When orthorhombic ordered Hg0.25Mg0.75S0.5Se0.5 (No. 25) is calculated with rSCAN, the volume is 25.1 Å³/atom.
We ran PBEsol on In3Al2P3As2 (R3m) and found that its volume is 24.4 Å³/atom.
When zinc-blende CdS (F-43m) is calculated with r2SCAN, the volume is 25.4 Å³/atom. When it is measured, the volume is 24.81 Å³/atom (diffraction).
We ran PBEsol on Cs3HF2 (P-3m1) and found that its volume is 27.6 Å³/atom.
When monoclinic Bi2Ti4O11 (bismuth tetratitanate) (No. 12) is calculated with r2SCAN+SOC, the volume is 12.2 Å³/atom. In the lab, Bi2Ti4O11 (C2/m) shows a volume of 12.24 Å³/atom (diffraction).
We ran HSE12 on tetragonal Ag2BC2 (No. 139) and found that its volume is 12.8 Å³/atom.
When orthorhombic ordered InAs0.75Sb0.25 (No. 25) is calculated with r2SCAN+SOC, the volume is 30.1 Å³/atom.
When CuAu-type IrNb (uniaxial [100] strain of -1.5%) is calculated with HSE06, the volume is 15.5 Å³/atom. In the lab, unstrained IrNb (P4/mmm) shows a volume of 15.65 Å³/atom (diffraction).
When monoclinic MoAs2 (molybdenum diarsenide) (No. 12) ((001) plane strained biaxially by +1.6%) is calculated with PET-MAD-S 1.6 (machine-learned potential), the volume is 17.6 Å³/atom. As measured, unstrained MoAs2 (C2) has a volume of 16.77 Å³/atom (diffraction).
When wurtzite ZnS (P63mc) is calculated with PET-OMAD-S (machine-learned potential), the volume is 19.2 Å³/atom. As measured, ZnS (P63mc) has a volume of 19.81 Å³/atom (diffraction).
When tetragonal Ag4Mg2La (No. 139) is calculated with PET-OMAD-S (machine-learned potential), the volume is 20.3 Å³/atom.
We ran LDA on monoclinic Bi3Ga3Cd3SeS2 (No. 8) and found that its volume is 27.9 Å³/atom.
When triclinic SnGe7Si4 (No. 1) is calculated with PBEsol (remark: doubtful: it relaxed to a cell whose proportions differ from the given one's by over 8%), the volume is 22.6 Å³/atom.
We ran PBEsol on monoclinic MoInO4F (No. 12) (at 3 GPa) and found that its volume is 14.9 Å³/atom.
When Ga3AlP2As2 (Cmm2) is calculated with PET-OMAD-S (machine-learned potential), the volume is 21.4 Å³/atom.
We ran PBEsol on Mg5TiAl2 (C222) and found that its volume is 19.5 Å³/atom.
When orthorhombic MgBaN12 (No. 22) is calculated with r2SCAN-L, the volume is 13.9 Å³/atom.
When tetragonal ZrRb2Br6 (No. 87) is calculated with PBEsol, the volume is 33.4 Å³/atom.
We ran M06-SX on tetragonal MnSrCs2I2Br4 (No. 139) and found that its volume is 39.5 Å³/atom.
When trigonal PbZr2Ba3O9 (No. 164) is calculated with PBEsol, the volume is 14.9 Å³/atom.
We ran N12 on monoclinic Sr6S5 (No. 12) and found that its volume is 29.1 Å³/atom.
We ran SCAN on half-Heusler PtHfGe (at 15 GPa) and found that its volume is 17.4 Å³/atom.
We ran PET-MAD-S 1.6 (machine-learned potential) on Zr8CuRuRh2 (I4/mmm) and found that its volume is 19.4 Å³/atom.
When LaLuH4 (P4/mmm) (1 + 1 superlattice) is calculated with r2SCAN, the volume is 12.6 Å³/atom.
When orthorhombic GaCl (gallium monochloride) (No. 63) (uniaxial [001] strain of +0.8%) is calculated with r2SCAN+D3(BJ) (remark: doubtful: it relaxed to a cell whose proportions differ from the given one's by over 8%), the volume is 25.3 Å³/atom.
We ran LC-ωPBE on Tl2SBr5Cl (I4mm) and found that its volume is 29.8 Å³/atom.
We ran rev-vdW-DF2 on hexagonal Mn2Ge (No. 194) ((0001) plane strained biaxially by -1%) and found that its volume is 12.3 Å³/atom.
When orthorhombic Bi2SO6 (No. 68) is calculated with MACE-MPA-0 (machine-learned potential), the volume is 13.4 Å³/atom.
When tetragonal HgTi (No. 129) is calculated with r2SCAN+D3(BJ)-ATM, the volume is 18.7 Å³/atom. When HgTi (P4/mmm) is measured, the volume is 18.29 Å³/atom (diffraction).
When tetragonal GaNiTi2 (No. 123) is calculated with HSE06, the volume is 14.2 Å³/atom.
We ran r2SCAN on orthorhombic Pt2Mo (No. 71) (uniaxial [010] strain of -3%) and found that its volume is 15.0 Å³/atom. In the lab, unstrained Pt2Mo (Immm) shows a volume of 14.77 Å³/atom (diffraction).
We ran LDA on trigonal B4Al2PSb5 (No. 156) and found that its volume is 19.5 Å³/atom.